Calculated properties

triiron aluminide (Fe₃Al) (Fm3̄m, #225), +3.6% biaxial strain in the (111) plane, other dimensions held / LDA / density of states within about 0.2 eV of the Fermi level 1.167 states/eV per atom / mean Fermi velocity 2.280 10⁵ m/s / spin polarisation near the Fermi level -54.18 % / largest spin moment on one atom 2.484 μB [lab value: unstrained Fe3Al (Fm-3m): ordered moment 1.46 μB (for Fe, Fe II site, average)]
Mo₂TiC₃ (I4/mmm, #139) / PBEsol (remark: without LO-TO splitting) / highest zone-center phonon 683 cm-1
TiMo₃Si₂C₆ (P3m1, #156), -0.75% uniaxial strain along [0001] / r2SCAN+rVV10 / density of states within about 0.4 eV of the Fermi level 0.417 states/eV per atom
ordered In₀.₂₅Al₀.₇₅P₀.₇₅As₀.₂₅ (P3m1, #156) / HSE06 / computed band gap 2.12 eV
L12 TiPt₃, at 4 GPa / MEAM (force field) (remark: without LO-TO splitting) / highest zone-center phonon 313 cm-1
AgCuGa (P-6m2) / LDA (remark: doubtful: it includes the strain energy of another functional's geometry) / formation energy -0.01 eV/atom
Ga₂TeS₄ (C2/m, #12) / rev-vdW-DF2 / volume 23.5 Å³/atom
MgZn₂S₃ (P3̄m1, #164) / PBEsol (remark: without LO-TO splitting) / highest zone-center phonon 345 cm-1
NaRhTe₂ (R3̄m, #166) / r²SCAN (remark: without LO-TO splitting) / highest zone-center phonon 198 cm-1
lithium thioindate (LiInS₂) (P3m1, #156) / HSE06 / lattice constant a 3.794 Å / lattice constant c 6.532 Å / density 3.792 g/cm³ / mean distance to the nearest neighbour 2.467 Å [lab value: LiInS2 (orthorhombic, Pna21): density 3.54 g/cm³]
BaAlZn2 (Fm-3m) / HSE06 / mean Fermi velocity 9.853 10⁵ m/s
PtNiS₄ (C2/m, #12) / optB88-vdW (remark: without LO-TO splitting) / highest zone-center phonon 355 cm-1
rocksalt tin(II) telluride (Fm3̄m, #225), +2% biaxial strain in the (111) plane / r²SCAN / computed band gap 0.00 eV [lab value: unstrained SnTe (rock salt, Fm-3m): band gap 0.18 eV]
ordered Cs₁.₅Na₀.₅Mo₀.₅W₀.₅O₄ (P3m1, #156), -1% biaxial strain in the (0001) plane / r2SCAN+D3(BJ)-ATM / mean electronic relative permittivity 2.755 / long-wavelength refractive index (mean over directions) 1.660 / birefringence (extraordinary less ordinary index) 0.030
InMgF₃ (Pm3̄m, #221) / AM05 / computed smallest direct gap 3.095 eV
VWPt₆ (P6̄m2, #187) / PBEsol / bulk modulus 296 GPa
LaYCo2 (Amm2) / PBEsol / density of states within about 0.4 eV of the Fermi level 0.767 states/eV per atom / spin polarisation near the Fermi level -7.28 % / highest zone-centre vibration of the computed cell 291.1 cm⁻¹ / largest spin moment on one atom 0.709 μB / energy of mixing from LaCo and YCo in the P63/mmc structure 17.20 meV/atom
Y3ScO6 (R-3), +2% uniaxial strain along [11-20] / r²SCAN / volume 14.2 Å³/atom
Ti₄Ru (I4/m, #87) / r2SCAN+SOC / density of states within about 0.2 eV of the Fermi level 1.253 states/eV per atom
Na₃In₃Se₄S₂ (C2/m, #12) / PBEsol (remark: doubtful) / hole mass (harmonic mean over directions) 0.578 m_e
ordered Na₂InP₀.₅Sb₀.₅ (Amm2, #38), on the lattice of Na4Ag2PSb / optB88-vdW / density of states within about 0.2 eV of the Fermi level 0.501 states/eV per atom
In₂BP₃ (I4̄m2, #119), -1.5% uniaxial strain along [001] / r²SCAN / volume 20.3 Å³/atom
potassium nitrite (KNO₂) (Imm2, #44) / SevenNet-0 (machine-learned potential) / volume 19.6 Å³/atom [lab value: KNO2 (Cm): volume 18.41 Å³/atom (diffraction)]
Ag₃In (P6₃/mmc, #194), on the lattice of Pd3In / r2SCAN+rVV10 / density of states within about 0.2 eV of the Fermi level 0.256 states/eV per atom
ordered Cd₀.₇₅Zn₀.₂₅S₀.₅Te₀.₅ (R3m, #160) / r²SCAN / formation energy -0.67 eV/atom
BaPtSb (P6̄m2, #187) / r²SCAN / resistivity from phonons at 300 K (in the basal plane) 30.38 μΩ cm / resistivity from phonons at 300 K (along c) 353.9 μΩ cm / electron-phonon coupling constant λ 0.675 / electrons' mean free path at 300 K 4.303 nm
ordered Sn₀.₂₅Ge₀.₇₅Se₀.₇₅Te₀.₂₅ (Pm, #6) / HSE06 / computed band gap 0.96 eV
Hg8SSe7 (P3m1) / CAM-B3LYP / computed smallest direct gap 2.048 eV
ZnGaSnBi₂Sb (Imm2, #44) / r²SCAN / lattice constant a 4.507 Å / lattice constant b 4.565 Å / lattice constant c 19.13 Å / density 6.696 g/cm³ / mean distance to the nearest neighbour 2.730 Å / mean distance from Sb to its 4 nearest neighbours 2.665 Å
GeCdSn₂SbAs₃ (Cm, #8) / HSE06 / density of states within about 0.2 eV of the Fermi level 0.162 states/eV per atom
K2BaSrI6 (R3) / r²SCAN / volume 50.6 Å³/atom
Cu₃CeBi₂ (P3̄m1, #164) / HISS / magnetic moment 0.19 μB/atom